DFT results

r²SCAN+rVV10 run on AlB3N3As (space group P3m1), at 2 GPa finished: density of states within about 0.2 eV of the Fermi energy = 0.198 states/eV per atom
GGA-PBE run on rhombohedral CdZnTe₂ (space group R3m) finished: harmonic mean of the directional hole effective masses = 0.154 mₑ
GGA-PBE run on TaWCo6 (space group P-6m2), -2% uniaxial strain along [0001] finished: density of states within about 0.2 eV of the Fermi energy = 0.899 states/eV per atom
GGA-PBE run on tetragonal LaCuOS (space group P4/nmm), +1.5% isotropic strain within the (110) plane finished: harmonic mean of the directional hole effective masses = 0.855 mₑ, strain energy per atom = 2.946 meV atom⁻¹, average of the two in-plane principal stresses (tension taken as positive) = 1.939 GPa
r²SCAN run on zinc-blende SiGe finished: shear modulus (VRH average) = 64.32 GPa, VRH Young's modulus = 154.1 GPa, total-energy difference E − E_Pmm2 = 2.83 meV atom⁻¹, ν_H = 0.198, Vickers hardness H_V from an empirical formula = 9.712 GPa
GGA-PBEsol run on rhombohedral BaCaF₄ (space group R3̄m), +1.5% isotropic strain within the (112̄0) plane finished: lattice parameter c = 20.26 Å, crystal density = 4.233 g/cc, average nearest-neighbor distance = 2.413 Å, shortest bond length from Ba to its first coordination sphere = 2.601 Å, distance from barium to the furthest atom in its first coordination sphere = 2.687 Å, strain along the (112̄0) plane normal = -1.787 %
PBE+D3(BJ) run on InVP2Cl2 (space group Pm) finished: theoretical energy band gap = 0.28 eV
GGA-PBE run on Rb2Sn2O3 (space group R-3m), on the lattice of K2Sn2O3 (remark: without LO-TO splitting) finished: ω_max(Γ) = 664 cm⁻¹
GGA-PBEsol run on orthorhombic Nb₂O₅ (space group Pmm2), -1.6% isotropic strain within the (010) plane finished: theoretical energy band gap = 1.30 eV [experiment: unstrained Nb2O5 (phase not stated): band gap = 3.4 eV (approximate)]
GGA-PBEsol run on rhombohedral Ba₂PCl (space group R3̄m), [112̄0] axis strained uniaxially by -0.8% (remark: doubtful) finished: static ε_r = 16.9
revPBE run on beta-Ga₂O₃ finished: theoretical energy band gap = 1.62 eV [experiment: band gap = 4.85 eV (beta, monoclinic)]
SevenNet-l3i5 (machine-learned potential) run on hexagonal Au₂AgSn (space group P6̄m2) finished: cell volume per atom = 22.6 A^3/atom
GGA-PBE run on monoclinic In₃Cu₅O₄ (space group Pm), at a pressure of 3 GPa finished: crystal density = 6.498 g/cc, average nearest-neighbor distance = 1.965 Å, shortest bond length from Cu to its first coordination sphere = 1.830 Å, distance from copper to the furthest atom in its first coordination sphere = 1.952 Å, relative volume variation = -11.80 %
GGA-PBEsol run on monoclinic SnSi₄Ge₁₁ (space group Pm), -1% isotropic strain within the (010) plane finished: cell volume per atom = 22.5 A^3/atom
PET-OMat-S (machine-learned potential) run on trigonal In₂GaAlN₄ (space group P3m1), ordering with P3m1 symmetry, 30% of pairs unlike finished: energy per atom referenced to the P3m1-ordered phase with 40% unlike pairs = -1.077 meV atom⁻¹
GGA-PBE run on orthorhombic Hf₂GaAl (space group Cmmm), -1% isotropic strain within the (010) plane finished: distance from gallium to the furthest atom in its first coordination sphere = 2.983 Å, strain along the (010) plane normal = 1.000 %